Computed values

[HSEsol] TlTiWO5F (Ima2): magnetic moment = 0.0 μB/atom
[r2SCAN+D4] 2H-tungsten ditelluride: step in the vacuum level across a free layer = 0.00 eV
[DFT-HSE06] InSiSe3 (R-3): computed least direct gap = 2.09 eV, computed band gap with spin-orbit coupling = 1.73 eV
[DFT-r2SCAN] Sr2InTaO6 (I4/m), (110) surface: surface energy = 1.2 J/m2
[r2SCAN+U] Na2Mn2Si2O7 (P2_1/c): largest atomic moment = 4.10 μB, magnetisation = 0.00 T, lead of parallel spins over the best other order = -17 meV per magnetic atom
[DFT-r2SCAN] ordered Cd0.8Zn0.2Te (R3m): electronic permittivity by r2SCAN = 7.60
[r2SCAN+rVV10] KAg2TaSe4 (Ama2): density = 5.35 g/cm³, energy above competing phases = 18 meV/atom, cohesive energy = 4.03 eV/atom
[DFT-r2SCAN] Cu63In (Fm-3m), no spin: density = 9.21 g/cm³, cohesive energy = 3.87 eV/atom, states at Fermi level = 0.277 per eV per atom
[r2SCAN+rVV10] Ca2LaZn (I4/mmm): magnetic moment = 0.0 μB/atom
[DFT-r2SCAN] Er5Ge3C (P63/mcm): density = 9.13 g/cm³, energy above competing phases = 15 meV/atom, states at Fermi level = 0.68 per eV per atom
[DFT-HSE06] silicon monoselenide (Cmc2_1): computed band gap = 1.0 eV
[an optimally tuned hybrid with spin-orbit coupling] LaAsOS2 (P2_1/c): computed band gap = 2.9 eV
[DFT-r2SCAN] Nb3Tc2 (I4/mmm): bulk modulus = 236 GPa
[DFT-r2SCAN] Y2Co2O7 (Fd-3m): formation energy = -2.4 eV/atom
[DFT-r2SCAN] Gd2BiO2 (I4/mmm), (001) face (remark: on (001), next to Bi and Gd): energy of H2's fragments side by side in r2SCAN = -0.04 eV
[DFT-r2SCAN] ScCo2Ge (Fm-3m), (331) surface: work function = 3.6 eV
[r2SCAN+rVV10] Ga3AsTeSe2 (Cm): binding energy of a hydrogen-like donor = 10.9 meV, orbital radius of a hydrogen-like donor = 54.4 Å, static permittivity that screens a point charge = 12.1
[r2SCAN0] Ba15Hf16SnO48 (I4mm): magnetic moment = 0.0 μB/atom
[DFT-r2SCAN] Bi3GeSe6 (Cmc2_1), (021) face: adsorption energy of whole H2 in r2SCAN = -0.06 eV
[DFT-r2SCAN] Sr6Cu3N5 (P4_2mc), S in an interstitial position (remark: may include the filling of a band): binding energy of one added S atom = 1.18 eV
[DFT-r2SCAN] copper antimony disulfide (Pnma): formation energy = -0.3 eV/atom [observed: formation enthalpy -126.9 kJ/mol (powder, 298 K, EMF with a Cu+ solid electrolyte)]
[DFT-r2SCAN] Fe4Pt (I4/m): density = 11.01 g/cm³, energy above competing phases = 5 meV/atom, cohesive energy = 5.04 eV/atom, states at Fermi level = 0.53 per eV per atom
[r2SCAN+U] LiZn7Ni8O16 (R-3m): shear modulus = 70 GPa, Young's modulus = 188 GPa
[DFT-HSE06] Ag2CdSiS4 (Pc), elements: metals: energy of the cheapest swap of two unlike atoms = 0.25 eV